First-principles data

| Formula | Space group | System | Functional | Remark | Result | experimental value |
|---|---|---|---|---|---|---|
| ordered Ge0.5Si0.5C | P-4m2, #115 | (100) plane strained biaxially by +2%, remaining dimensions unchanged | DFT-PBEsol | - | mean distance to the nearest neighbour 1.935 Å; shortest distance from Ge to its first shell of neighbours 1.985 Å; longest distance from Ge to its first shell of neighbours 2.000 Å | - |
| alpha-zirconium | - | - | DFT-PBEsol | - | elastic constant C13 72.54 GPa; elastic constant C33 172.8 GPa; elastic constant C44 22.46 GPa; Poisson's ratio (Hill average) 0.356; longitudinal speed of sound in a polycrystal 4.572 km/s; transverse speed of sound in a polycrystal 2.164 km/s | C13 = 67 GPa (single crystal), C33 = 171.6 GPa (α, single crystal, 73 K), C44 = 33 GPa (hexagonal, single crystal), Poisson's ratio = 0.33 (hcp, polycrystal, 97.6% purity, textured), longitudinal speed of sound = 4.65 km/s (polycrystal, 293 K), transverse speed of sound = 2.3 km/s |
| TiV2CN2 | P-6m2 | on the lattice of TiW2CN2 | DFT-PBE | - | net magnetic moment 0.27 μB/atom | - |
| elpasolite K2NaInF6 | - | - | PET-OMAD-S (machine-learned potential) | - | shear modulus (Hill average) 21.38 GPa; Young's modulus (Hill average) 54.57 GPa; elastic constant C11 84.55 GPa; elastic constant C12 18.57 GPa; elastic constant C44 15.89 GPa; Poisson's ratio (Hill average) 0.276 | - |
| GaBNAs | P-6m2, #187 | under biaxial strain of +1% in the (0001) plane | PBE+D3(BJ) | doubtful | strain normal to the (0001) plane -0.045 % | - |
| AlB2-type VB2 | P6/mmm | - | DFT-r2SCAN | - | resistivity times mean free path, ρλ (in the basal plane) 7.874 10⁻¹⁶ Ω m²; resistivity times mean free path, ρλ (along c) 6.157 10⁻¹⁶ Ω m² | - |
| niningerite (magnesium sulphide) | - | uniaxially strained by -1.5% along [110] | DFT-PBEsol | - | density 2.717 g/cm³; mean distance to the nearest neighbour 2.575 Å; shortest distance from S to its first shell of neighbours 2.575 Å; longest distance from S to its first shell of neighbours 2.598 Å; mean transverse strain 0.331 % | unstrained MgS (cubic, Fm-3m): density = 2.68 g/cm³ (theoretical density) |
| Mo (molybdenum) | - | at a pressure of 7.5 GPa | DFT-PBE | - | volume 15.4 Å³/atom | Mo (Im-3m) at ambient pressure: volume = 15.57 Å³/atom (diffraction) |
| WC-type tantalum monocarbide | P-6m2, #187 | - | PET-OMAD-S (machine-learned potential) | - | shear modulus (Hill average) 128.7 GPa; Young's modulus (Hill average) 333.3 GPa; elastic constant C11 434.7 GPa; elastic constant C12 149.7 GPa; elastic constant C13 172.7 GPa; elastic constant C33 616.6 GPa | TaC (Fm-3m): shear modulus = 216 GPa (room-temperature experiment of Brown et al. 1966), Young's modulus = 560 GPa |
| L21 NbRu2Al | - | - | PET-OMAD-S (machine-learned potential) | without LO-TO splitting | highest zone-center phonon frequency 306 cm-1 | - |
| rutile stannic oxide | P4_2/mnm, #136 | under biaxial strain of -1.5% in the (001) plane | MS2 | - | hole mass (harmonic mean over directions) 1.404 m_e | - |
| AlSb (aluminum antimonide) | - | - | GLLB-SC | - | computed smallest direct gap 2.694 eV | smallest direct gap = 2.3 eV (zincblende, 0 K, at zone centre) |